compound, symmetry, case, method, remark, result, experimental value
monoclinic intermetallic VPtNi, C2/c, -, PET-OMat-S (machine-learned potential), -, volume 13.1 Å³ per atom, -
orthorhombic calcium strontium zirconium oxide CaSrZr₂O₆, Amm2, -, DFT (PBEsol), -, volume 14.1 Å³ per atom, -
cobalt nickel silicide CoNi₃Si₄, -, "(100) thin film, roughly 8 angstroms thick, using the ordered phase's crystallographic axes, outermost silicon atoms replaced by tin", RPBE, -, calculated band gap 0.00 eV, -
trigonal magnesium zinc oxide MgZnO₂, P3m1, "neutral V_Mg (site 3 of 3), 48-atom cell, chemical potentials of the pure elements", DFT (PBEsol), -, formation energy 8.28 eV, -
tetragonal HfTiO₄ (hafnium titanate), I4₁md, -, DFT (PBEsol), -, formation energy -3.38 eV per atom, "HfTiO4 (orthorhombic alpha-PbO2 type, disordered, Pbcn): formation enthalpy = -2034 kJ/mol (powder, 298 K, oxide-melt solution calorimetry with tabulated oxide enthalpies)"
tetragonal Ge1 O4 Sn1, P4̄2₁m, "(100) slab, t_film = 9.3 Å", SevenNet-l3i5+D3(BJ) (machine-learned potential), -, surface energy 1.21 J/m², -
2H-gallium arsenide, -, "(112̄0) slab, t_film = 8.1 Å", PBE+D3(BJ), -, calculated smallest direct gap 1.553 eV, "bulk GaAs (zincblende, F-43m): band gap = 1.42 eV (300 K, spectroscopic ellipsometry)"
monoclinic strontium hafnium ruthenium oxide Sr₂HfRuO₆, C2/m, "N_O (5-fold site), N doping level: 8.33%", r2SCAN meta-GGA, -, density of states within about 0.4 eV of the Fermi level 0.181 states/eV per atom; spin polarisation near the Fermi level -74.77 %; net spin moment of the cell 5.001 μB; largest spin moment on one atom 1.664 μB, -
tetragonal intermetallic K₅Sr₂Bi₃, I4/mmm, -, vdW-DF, -, formation energy -0.69 eV per atom, -
orthorhombic Li₂CrO₄ (lithium chromate), Cmcm, "neutral V_O (2-fold site), supercell size: 28 atoms", PBE0, doubtful, calculated widest gap near the Fermi level 1.838 eV, -
hexagonal magnesium zinc sulfide Mg₃ZnS₄, P6̄m2, "Li_Zn, 1 of 4 replaced", DFT (PBE), doubtful: it includes the strain energy of another functional's geometry, substitution energy -0.14 eV, -
CdI2-type magnesium iodide, -, -, HSE06+D3(BJ), -, calculated smallest direct gap 4.760 eV, -
monoclinic lead tin oxide PbSn₂O₃, P2₁/m, "two-dimensional crystal, 2 monolayers", rev-vdW-DF2, -, electron affinity 3.20 eV, -
monoclinic vanadium niobium selenide VNbSe₄, P2/m, "two-dimensional crystal, 2 monolayers", vdW-DF-cx, -, work function 5.07 eV, -
HfO2, P42/nmc, -, HSE06@PBE, -, calculated band gap 6.33 eV, HfO2 (phase not stated): band gap = 5.68 eV
orthorhombic titanium vanadium tungsten nitride Ti₂VW₃N₆, Imm2, -, DFT (PBE), doubtful, density of states within about 0.4 eV of the Fermi level 0.217 states/eV per atom, -